compound, symmetry, case, theory, remark, result, experiment
BaZnGeSi2, I-4m2, -, rev-vdW-DF2, -, density of states within about 0.2 eV of the Fermi level 0.361 states/eV per atom, -
Heusler FeCo2Ga, -, +1.5% uniaxial strain along [111], CHGNet 0.3.0 (machine-learned potential), -, lowest optical phonon at the zone centre (negative if imaginary) 131.6 cm⁻¹, -
RbLiZnO2, C2/m, -, DFT-PBEsol, -, mean electronic relative permittivity 3.638; long-wavelength refractive index (mean over directions) 1.907, -
MnRh2Ti, Fm-3m, on the lattice of MnRh2Ga, PBEsol+DMFT, -, largest lasting moment of a d shell in the paramagnet 3.874 μB; largest instantaneous moment of a d shell 3.982 μB, -
SrPd2Al, Pmmn, -, WC, doubtful: it includes the strain energy of another functional's geometry, energy of formation -0.78 eV per atom, -
SrCaS2 (strontium calcium sulfide), P4/mmm, "+3% biaxial strain in the (001) plane, other dimensions held", DFT-PBEsol, -, "energy relative to the unstrained cell 17.55 meV/atom; mean in-plane stress, positive in tension 3.727 GPa", -
ZnRh3 intermetallic, I4/mmm, -, DFT-r2SCAN, -, resistivity at 300 K 11.3 μΩ cm, -
spinel zinc orthostannate, -, -, AM05, without LO-TO splitting, top optical phonon 671 cm⁻¹, "highest zone-centre phonon = 667 cm⁻¹ (inverse spinel, ceramic, 300 K, Raman spectroscopy)"
Al4P2AsSb, Amm2, -, DFT-r2SCAN, without LO-TO splitting, top optical phonon 418 cm⁻¹, -
La2CP3, Imm2, -, DFT-PBEsol, -, volume 19.2 Å³ per atom, -
BaCaCu, I4mm, -, PET-OMAD-S (machine-learned potential), -, lowest optical phonon at the zone centre (negative if imaginary) 61.83 cm⁻¹, -
Zn2Si (zinc silicide), Fm-3m, +1% biaxial strain in the (001) plane, DFT-HSE06, -, volume 17.4 Å³ per atom, -
MgGeO3 (magnesium metagermanate), P21/m, +3.6% biaxial strain in the (001) plane, HSE06+D3, -, volume 12.6 Å³ per atom, "unstrained MgGeO3 (C2/c): volume = 10.88 Å³/atom (293 K, diffraction)"
NaAg2InCl6, R3, "-4.5% biaxial strain in the (0001) plane, other dimensions held", DFT-PBEsol, -, calculated band gap 1.71 eV, -
VRuAs, F-43m, -, M08-HX, -, calculated smallest direct gap 4.241 eV, -
Zr2AuCd intermetallic, P4mm, -, DFT-HSE06, doubtful: it includes the strain energy of another functional's geometry, energy of formation -0.34 eV per atom, -
rhombohedral aluminium carbide, -, -0.75% biaxial strain in the (11-20) plane, SCAN+rVV10, -, volume 11.2 Å³ per atom, unstrained Al4C3 (R-3m): volume = 11.42 Å³/atom (diffraction)
Zr6CN5, R32, -, DFT-PBEsol, -, resistivity at 300 K 71.5 μΩ cm, -
Ca3SiO, Imma, -1.2% uniaxial strain along [010], DFT-r2SCAN, -, lattice constant a 6.648 Å; lattice constant b 9.275 Å; lattice constant c 6.676 Å; density 2.652 g/cm³; mean distance to the nearest neighbour 2.495 Å; shortest distance from Ca to its first shell of neighbours 2.332 Å, "Ca3SiO (Imma): a = 6.67, b = 9.43, c = 6.67 Å (powder X-ray diffraction, on the paper's own axes)"
K2BeGeTe4, I-4, +3% biaxial strain in the (001) plane, DFT (LDA), -, volume 31.5 Å³ per atom, -
Sn3As2P, C2/m, -, PET-OMat-S (machine-learned potential), doubtful: it includes the strain energy of another functional's geometry, energy of mixing from SnP and SnAs in the C2/m structure 0.544 meV/atom, -
Sc2SnS4 (scandium tin sulfide), R-3m, -, rVV10, without LO-TO splitting, top optical phonon 324 cm⁻¹, -
Nb2TiMo2 intermetallic, I4/mmm, -, DFT-HSE06, -, density of states within about 0.2 eV of the Fermi level 1.050 states/eV per atom, -
YHfNb2Ge2, P4mm, -, optB86b-vdW, -, energy of formation -0.63 eV per atom, -
Cr3Mo2WB6 (chromium molybdenum tungsten boride), C2, on the lattice of Ta3Mo2WB6, DFT-PBEsol, -, lowest optical phonon at the zone centre (negative if imaginary) 133.3 cm⁻¹, -
Sr3CaAg6In2, Pm, -, DFT (LDA), -, calculated band gap 0.00 eV, -
Y2ZnIn, P4/mmm, -2.4% uniaxial strain along [001], DFT-r2SCAN, -, "density of states within about 0.2 eV of the Fermi level 0.631 states/eV per atom; mean Fermi velocity 3.659 10⁵ m/s; energy relative to the unstrained cell 2.430 meV/atom; uniaxial stress, positive in tension -1.514 GPa", -
ScNiAl intermetallic, P-62m, -, PET-OMat-S (machine-learned potential), -, volume 15.9 Å³ per atom, -
K2NaLiZn2Te4, C222, -, DFT-PBEsol, -, volume 29.0 Å³ per atom, -
AuAg4In3 intermetallic, P-6m2, -, HSEsol, doubtful, density of states within about 0.2 eV of the Fermi level 0.340 states/eV per atom, -
Zr2Si (dizirconium silicide), I4/mcm, -, DFT-HSE06, -, density of states within about 0.2 eV of the Fermi level 0.382 states/eV per atom, -
Cd2HgSeTeS, C2, -, DFT-PBEsol, doubtful: it relaxed to a cell whose proportions differ from the given one's by over 8%, volume 28.9 Å³ per atom, -